r²SCAN+D3(BJ) gives Sb$_4$O$_2$S$_2$TeSe (space group P-1) (P-1 ordered phase, 67% dissimilar pairs) a total energy with respect to the Cm-ordered phase of 2.210 meV atom⁻¹.
r²SCAN gives ScGeTaO$_6$ (space group P4$_2$nm) a computed E$_{gap}$ of 2.9 eV.
GGA-PBEsol predicts that MgLa$_2$TaO$_6$ (space group R-3) has an atomic volume of 13 Å3/atom.
r²SCAN predicts that Ba2Ru2AsPF2 (space group Imma) (+1.5% shear strain between [100] and [001]) has a strain energy of 0.536 meV atom⁻¹ and a shear stress component of 0.576 GPa.
HISS predicts that Mn3Si (space group Pm-3n) (at 8 GPa) has a magnetization M of 3.0 μB/atom.
PET-MAD-S 1.6 (machine-learned potential) gives Nb$_2$TaAu$_2$ (space group I4/mmm) (remark: without LO-TO splitting) a maximum zone-center phonon frequency (no LO-TO splitting) of 189 cm⁻¹.
N12 gives Pd$_6$CdSb (space group P4/mmm) a formation energy from the elements of -0.4 eV per atom.
SG4 predicts that CaMg$_3$Ge$_8$O$_{20}$ (space group Pm) has a direction-averaged hole mass m$_h$ (harmonic mean) of 2.637 m_e and a 50th-percentile optical transition energy of 9.995 eV.
SevenNet-l3i5 (machine-learned potential) gives Mg2Co3Ga (space group R-3m) an elastic constant C$_{44}$ of 36.87 GPa, a polycrystalline Poisson's ratio ν (Hill average) of 0.329, an aggregate compressional wave velocity V$_P$ of 5.206 km s⁻¹, an isotropic aggregate V$_S$ of 2.627 km s⁻¹ and a Debye temperature Θ$_D$ from the average sound velocity of 363.6 K.
HSE gives ordered In$_{0.5}$Al$_{0.5}$P$_{0.25}$Sb$_{0.75}$ (space group P-4m2) a computed E$_{gap}$ of 1.1 eV.
r²SCAN+D3(BJ) predicts that AsSe (space group P2$_1$/c) (-2% uniaxial strain parallel to [010]) has an a-axis length of 6.771 angstrom, a b-axis lattice constant of 13.57 angstrom, a lattice parameter c of 10.09 angstrom, a D$_{calc}$ of 4.813 g cm⁻³, an average nearest-neighbor distance ⟨d$_{NN}$⟩ of 2.385 angstrom and a shortest center-to-vertex distance in the As coordination polyhedron of 2.380 angstrom. Measurements on AsSe (P21/c) find a = 6.73 Å (single crystal, single-crystal X-ray diffraction, on the paper's own axes). Measurements on unstrained AsSe (monoclinic, P21/c) find a density of 4.811 g/cm³.
HSE gives Cr$_2$ZrS$_4$ (space group C2/m) (FM) a highest spin moment of any atom of 3.414 Bohr magnetons.
HSE gives HfNbS$_4$ (space group P-3m1) (+0.8% uniaxial strain parallel to [1-100]) a DOS near E$_F$ (about ±0.4 eV) of 0.288 states/eV per atom.
r²SCAN predicts that Ag$_5$FCl$_4$ (space group I4/mmm) ((001)-plane biaxial strain: -1.2%) has an atomic volume of 21 Å3/atom.
GGA-PBEsol gives ScInTe$_2$ (space group P-3m1) a computed E$_{gap}$ of 0.0 eV.
HSE gives In4Al3P6Sb (space group R3m) an atomic volume of 25 Å3/atom.
PET-OMAD-S (machine-learned potential) gives β′-CuZn ((111)-plane biaxial strain: -0.75%) an atomic volume of 12 Å3/atom. Measurements on unstrained CuZn (Pm-3m) find a volume of 12.77 Å³/atom (diffraction).
r²SCAN gives TiNbMo$_5$ (space group Fmm2) a D$_{calc}$ of 9.215 g cm⁻³, an average nearest-neighbor distance ⟨d$_{NN}$⟩ of 2.712 angstrom, an a-axis length of 3.171 angstrom, a b-axis lattice constant of 4.521 angstrom, a lattice parameter c of 31.19 angstrom and a mean distance d$_{avg}$ of the 8 nearest atoms from the Nb site of 2.776 angstrom.
HSE gives AuCuO (space group P2$_1$/m) ((100)-plane biaxial strain: -1%) a maximum distance from O to its first-shell neighbors of 2.057 angstrom.
MACE-MPA-0 (machine-learned potential) predicts that Ti$_6$ZnSn (space group P4/mmm) (-3% uniaxial strain parallel to [001]) has an atomic volume of 17 Å3/atom.
r²SCAN predicts that Cr$_5$Ni (space group Cmmm) (remark: doubtful) has a DOS near E$_F$ (about ±0.2 eV) of 0.459 states/eV per atom, a spin polarization near the Fermi level of 42.17 % and a highest spin moment of any atom of 2.451 Bohr magnetons.
MACE-MPA-0 (machine-learned potential) gives In$_2$Al$_2$NAs$_3$ (space group Pmm2) (-1% uniaxial strain parallel to [001]) an atomic volume of 22 Å3/atom.
GGA-PBEsol predicts that LiBGeS$_4$ (space group I-4) has a bulk elastic modulus of 44 GPa.
r²SCAN gives In$_2$BiS$_4$ (space group Imma) (+3% uniaxial strain parallel to [010]) (remark: doubtful: the average over energy may be far from the value at the Fermi level itself, and can even change the other way) a DOS near E$_F$ (about ±0.4 eV) of 0.254 states/eV per atom.